Al₂CuNi₃Hf₂ (P3m1), at 9 GPa | PBEsol | density of states within about 0.2 eV of the Fermi energy 0.459 states/eV per atom
Ga₂V₆C (I4/mmm), +1.5% biaxial strain in the (100) plane, other dimensions held | PBEsol | density of states within about 0.2 eV of the Fermi energy 0.845 states/eV per atom | energy relative to the unstrained structure 6.136 meV per atom | mean in-plane stress σ_∥ (positive = tensile) 5.564 GPa
TaTi₃C₂Al₂ (Pmm2) | r2SCAN | density of states within about 0.2 eV of the Fermi energy 0.691 states/eV per atom
Co₃MoSiGe₃ (P1), at 5 GPa | r2SCAN | density of states within about 0.2 eV of the Fermi energy 0.749 states/eV per atom
WNbGe₂Si₂ (C2/m), +1.6% biaxial strain in the (001) plane, other dimensions held | PBEsol | density of states within about 0.2 eV of the Fermi energy 0.262 states/eV per atom | energy relative to the unstrained structure 10.29 meV per atom | mean in-plane stress σ_∥ (positive = tensile) 6.968 GPa
Ba₃GeAlSn₂ (Imm2) | HISS+SOC | density of states within about 0.2 eV of the Fermi energy 0.445 states/eV per atom
HfLa₃N₂ (I4/mmm) | PBEsol | density of states within about 0.2 eV of the Fermi energy 0.852 states/eV per atom
GaMn₄C₂As (P-6m2), no spin | PBEsol | density of states within about 0.2 eV of the Fermi energy 1.139 states/eV per atom | E − E_FM (FM-initialized reference) 116.0 meV per Mn atom
MoBaSe₃ (Pm-3m) | PBEsol+SOC | density of states within about 0.2 eV of the Fermi energy 0.744 states/eV per atom
OsLiBr₆ (R-3m), at 1 GPa | AM05 | density of states within about 0.2 eV of the Fermi energy 0.992 states/eV per atom
AlRu₂Lu₃ (P4/mmm), -1.2% biaxial strain in the (001) plane | PBEsol | density of states within about 0.2 eV of the Fermi energy 0.531 states/eV per atom | energy relative to the unstrained structure 3.268 meV per atom | mean in-plane stress σ_∥ (positive = tensile) -2.098 GPa
Sc2TiZnN (P4/mmm) | N12-SX | density of states within about 0.2 eV of the Fermi energy 0.299 states/eV per atom
InPt₂Y₂ (P4/mbm), -1.5% biaxial strain in the (001) plane | r2SCAN (remark: doubtful) | density of states within about 0.2 eV of the Fermi energy 0.567 states/eV per atom | energy relative to the unstrained structure 4.716 meV per atom
RuSc₆Se₂ (P-62m), on the lattice of Sc6RuTe2 | WC | density of states within about 0.2 eV of the Fermi energy 1.117 states/eV per atom
Ni₅TiAs (P4/mmm) | vdW-DF-C09 | density of states within about 0.2 eV of the Fermi energy 0.460 states/eV per atom
AgCa₂ (P-62m) | HSE06 (remark: doubtful) | density of states within about 0.2 eV of the Fermi energy 0.431 states/eV per atom
Mo2IrO6 (P-3m1), at 2.5 GPa | SCAN (remark: not the ground state) | density of states within about 0.2 eV of the Fermi energy 0.171 states/eV per atom | spin polarization around the Fermi energy -17.28 % | largest single-site spin moment (m_max) 1.769 μB
Ni₂SrO₆ (P-31m), on the lattice of SrPt2O6 | TM | density of states within about 0.2 eV of the Fermi energy 0.946 states/eV per atom | spin polarization around the Fermi energy -99.68 % | largest single-site spin moment (m_max) 0.225 μB
Cu₃Zr₅ (P4/mmm), +1% biaxial strain in the (001) plane | r2SCAN | density of states within about 0.2 eV of the Fermi energy 0.839 states/eV per atom | energy relative to the unstrained structure 1.588 meV per atom | mean in-plane stress σ_∥ (positive = tensile) 1.268 GPa
SnRu₆Cr (P4/mmm) | rVV10 | density of states within about 0.2 eV of the Fermi energy 1.437 states/eV per atom
W₂TaZrC₄ (C2/m), at 1.5 GPa | r2SCAN | density of states within about 0.2 eV of the Fermi energy 0.214 states/eV per atom
O'3-NiNaO₂ (C2/m) | LDA | density of states within about 0.2 eV of the Fermi energy 0.354 states/eV per atom | mean Fermi speed 1.447 10⁵ m/s | spin polarization around the Fermi energy 93.13 % | largest single-site spin moment (m_max) 0.687 μB [measured: ordered moment 1 μB (monoclinic Jahn-Teller distorted layered structure, powder, for Ni, neutron diffraction)]
Ti3SbTe6 (R-3) | r2SCAN | density of states within about 0.2 eV of the Fermi energy 0.778 states/eV per atom
SnCoNi₂ (F-43m) | MS1 | density of states within about 0.2 eV of the Fermi energy 0.714 states/eV per atom | mean Fermi speed 4.783 10⁵ m/s | spin polarization around the Fermi energy -39.95 % | largest single-site spin moment (m_max) 1.651 μB
Pt₇Mn (Cmmm), +1.5% biaxial strain in the (001) plane | r2SCAN+SOC | density of states within about 0.2 eV of the Fermi energy 0.994 states/eV per atom | largest single-site spin moment (m_max) 4.019 μB | maximum on-site orbital magnetic moment (absolute value) 0.031 μB
HgAt (Fm-3m) | LAK | density of states within about 0.2 eV of the Fermi energy 0.713 states/eV per atom | mean Fermi speed 5.970 10⁵ m/s
NiFe₂W (P4/mmm), +0.8% biaxial strain in the (001) plane | LDA | density of states within about 0.2 eV of the Fermi energy 0.901 states/eV per atom | mean Fermi speed 2.712 10⁵ m/s | largest single-site spin moment (m_max) 0.000 μB
AuBaP (P-6m2) | HSE06 | density of states within about 0.2 eV of the Fermi energy 0.045 states/eV per atom
Sn₂AgNi (P2₁/m), -4.5% uniaxial strain along [010] | BLYP | density of states within about 0.2 eV of the Fermi energy 0.373 states/eV per atom
Sr3NiO (Pm-3m) | LDA+U | density of states within about 0.2 eV of the Fermi energy 0.543 states/eV per atom | Voigt–Reuss–Hill shear modulus 25.00 GPa | modulus of elasticity (Hill average) 64.24 GPa | second-order elastic constant C11 90.74 GPa | second-order elastic constant C12 29.23 GPa | second-order elastic constant C44 21.76 GPa
Cu₃Se₂ (Cmcm) | PBEsol | density of states within about 0.2 eV of the Fermi energy 0.555 states/eV per atom
Nb₅Se₄ (I4/m), +3% biaxial strain in the (110) plane | WC | density of states within about 0.2 eV of the Fermi energy 0.568 states/eV per atom